DFT results

WC predicts that CuAg2Co in P-6m2 (+1% biaxial strain in the (0001) plane) has an average DOS within approximately ±0.2 eV of the Fermi level of 0.798 states/eV per atom, an average Fermi velocity of 4.038 10⁵ m/s, a spin polarisation near the Fermi level of -61.34 % and a highest spin moment of any atom of 1.905 μ_B.
PBEsol predicts that AgInAu4 in R3 has an average DOS within approximately ±0.2 eV of the Fermi level of 0.294 states/eV per atom.
PBEsol gives VBiLi2O6 in P4/m (on the lattice of Li2BiNbO6) (remark: doubtful) an average DOS within approximately ±0.2 eV of the Fermi level of 0.206 states/eV per atom.
revPBE predicts that C15 Zn2Hf in Fd-3m (+4.5% shear strain between [001] and [110]) has an average DOS within approximately ±0.2 eV of the Fermi level of 1.087 states/eV per atom.
PBE predicts that Ag6ZnSi in Pmm2 has an average DOS within approximately ±0.2 eV of the Fermi level of 0.252 states/eV per atom, a Hill shear modulus of 27.45 GPa and a Hill Young's modulus EH of 74.90 GPa.
optB86b-vdW predicts that a sheet of HfPtS2Te2 (+1% uniaxial strain in its plane, at right angles to a shortest lattice vector) has an average DOS within approximately ±0.2 eV of the Fermi level of 0.273 states/eV per atom, a strain energy Es of 0.251 meV atom⁻¹ and a uniaxial stress (tension positive) of 0.368 N/m.
PBE gives ruthenium oxide in P4_2/mnm (-2.4% biaxial strain in the (001) plane) an average DOS within approximately ±0.2 eV of the Fermi level of 0.515 states/eV per atom.
rSCAN gives bcc wolfram an average DOS within approximately ±0.2 eV of the Fermi level of 0.398 states/eV per atom, an average Fermi velocity of 8.739 10⁵ m/s, a Hill shear modulus of 156.4 GPa, a Hill Young's modulus EH of 405.4 GPa, a c11 of 567.2 GPa and a c12 of 212.8 GPa. Experiment gives W (Im-3m) a shear modulus of 160 GPa (298 K, annealed), a Young's modulus of 411 GPa (fiber), a C11 of 533 GPa (bcc) and a C12 of 203 GPa (bcc, single crystal).
PBE predicts that Pd in Fm-3m has an average DOS within approximately ±0.2 eV of the Fermi level of 2.242 states/eV per atom, an average Fermi velocity of 2.779 10⁵ m/s, a Hill shear modulus of 49.36 GPa, a Hill Young's modulus EH of 135.0 GPa, a c11 of 206.5 GPa and a c12 of 151.6 GPa. Experimentally, it has a shear modulus of 44 GPa (ultrasonic pulse-echo overlap), a Young's modulus of 112 GPa (fcc, 298 K), a C11 of 224 GPa (fcc) and a C12 of 176.1 GPa (fcc).
PBEsol gives elemental bismuth-IV (+1.6% biaxial strain in the (001) plane, other dimensions held) an average DOS within approximately ±0.2 eV of the Fermi level of 0.535 states/eV per atom, a strain energy Es of 4.953 meV atom⁻¹ and an avg. in-plane stress (+ = tension) of 1.638 GPa.
WC gives D022 hafnium trialuminide an average DOS within approximately ±0.2 eV of the Fermi level of 0.323 states/eV per atom and an average Fermi velocity of 6.561 10⁵ m/s.
PBEsol predicts that Tl4Pt in Im-3m (at 2 GPa) has an average DOS within approximately ±0.2 eV of the Fermi level of 0.576 states/eV per atom.
r²SCAN predicts that CuHfTiSb3 in Pmm2 has an average DOS within approximately ±0.2 eV of the Fermi level of 0.598 states/eV per atom.
r²SCAN predicts that rutile-type tungsten(IV) oxide has an average DOS within approximately ±0.2 eV of the Fermi level of 0.231 states/eV per atom.
optB88-vdW gives TaWS4 in P-6m2 (-0.5% biaxial strain in the (0001) plane) an average DOS within approximately ±0.2 eV of the Fermi level of 0.399 states/eV per atom, a strain energy Es of 0.874 meV atom⁻¹ and an avg. in-plane stress (+ = tension) of -1.421 GPa.
rSCAN predicts that manganese gallium nitride in Pm-3m has an average DOS within approximately ±0.2 eV of the Fermi level of 0.638 states/eV per atom, a spin polarisation near the Fermi level of -20.88 % and a highest spin moment of any atom of 3.480 μ_B. In experiments on it, the ordered moment is 2.34 μB (cubic, for Mn, 4.2 K).
MS2 predicts that Li3Hg in Fm-3m has an average DOS within approximately ±0.2 eV of the Fermi level of 0.404 states/eV per atom and an average Fermi velocity of 8.172 10⁵ m/s.
LDA predicts that rock-salt europium(II) oxide (+1% uniaxial strain along [111], other dimensions held) (remark: doubtful) has an average DOS within approximately ±0.2 eV of the Fermi level of 0.749 states/eV per atom and a spin polarisation near the Fermi level of 82.23 %.
rSCAN gives ordered Hf0.5Zr0.5SeTe in P-3m1 (+1.5% biaxial strain in the (0001) plane) an average DOS within approximately ±0.2 eV of the Fermi level of 0.205 states/eV per atom.
LDA predicts that nickel in Im-3m (at 4.5 GPa) has an average DOS within approximately ±0.2 eV of the Fermi level of 1.909 states/eV per atom, an average Fermi velocity of 2.543 10⁵ m/s, a spin polarisation near the Fermi level of -39.49 %, a highest spin moment of any atom of 0.427 μ_B and an enthalpy referenced to the hcp (A3) phase of 79.07 meV atom⁻¹. As measured, Ni (Fm-3m) at ambient pressure has an ordered moment of 0.62 μB (for Ni, neutron scattering).
PBE predicts that vanadium monocarbide in Fm-3m (on the lattice of TiC) has an average DOS within approximately ±0.2 eV of the Fermi level of 0.693 states/eV per atom, an average Fermi velocity of 3.978 10⁵ m/s, a Hill shear modulus of 146.8 GPa, a Hill Young's modulus EH of 345.9 GPa, a c11 of 358.3 GPa and a c12 of 89.42 GPa. In experiments on unstrained VC (Fm-3m), the shear modulus is 159 GPa and the Young's modulus is 430 GPa (polycrystal, ultrasonic).
PBE gives dimolybdenum nitride in I4_1/amd (+3.6% biaxial strain in the (001) plane) an average DOS within approximately ±0.2 eV of the Fermi level of 0.668 states/eV per atom.
RPBE gives face-centered cubic platinum an average DOS within approximately ±0.2 eV of the Fermi level of 1.896 states/eV per atom and an average Fermi velocity of 4.078 10⁵ m/s.
PBEsol gives CoRh in P3m1 (+1.2% biaxial strain in the (0001) plane) an average DOS within approximately ±0.2 eV of the Fermi level of 1.299 states/eV per atom, an average Fermi velocity of 2.938 10⁵ m/s, a spin polarisation near the Fermi level of -10.98 %, a highest spin moment of any atom of 1.652 μ_B, a strain energy Es of 5.599 meV atom⁻¹ and an avg. in-plane stress (+ = tension) of 6.113 GPa.
PBE predicts that AuLi2Sb in F-43m has an average DOS within approximately ±0.2 eV of the Fermi level of 0.083 states/eV per atom.
TPSS predicts that Ni2Pt in P-3m1 has an average DOS within approximately ±0.2 eV of the Fermi level of 1.452 states/eV per atom, an average Fermi velocity of 2.999 10⁵ m/s, a spin polarisation near the Fermi level of -75.04 % and a highest spin moment of any atom of 0.763 μ_B.
LDA gives LiCNi3 in Pm-3m an average DOS within approximately ±0.2 eV of the Fermi level of 0.934 states/eV per atom, a spin polarisation near the Fermi level of 9.72 % and a highest spin moment of any atom of 0.095 μ_B.
PBEsol gives ScMg4Na in F-43m (+2.4% uniaxial strain along [111], other dimensions held) an average DOS within approximately ±0.2 eV of the Fermi level of 0.883 states/eV per atom, a strain energy Es of 3.201 meV atom⁻¹ and a uniaxial stress σ (positive in tension) of 1.705 GPa.
LDA (VWN) predicts that IrRu4 in P-3m1 has an average DOS within approximately ±0.2 eV of the Fermi level of 0.831 states/eV per atom.
PBEsol predicts that SnGe6Pb in Pm (remark: doubtful) has an average DOS within approximately ±0.2 eV of the Fermi level of 0.107 states/eV per atom.
RPBE predicts that InAg in P-6m2 (+1.5% uniaxial strain along [11-20]) has an average DOS within approximately ±0.2 eV of the Fermi level of 0.317 states/eV per atom, an average Fermi velocity of 11.10 10⁵ m/s, a strain energy Es of 0.596 meV atom⁻¹ and a uniaxial stress σ (positive in tension) of 0.481 GPa.
r²SCAN gives Ge2SbGaTe5 in P3m1 an average DOS within approximately ±0.2 eV of the Fermi level of 0.288 states/eV per atom.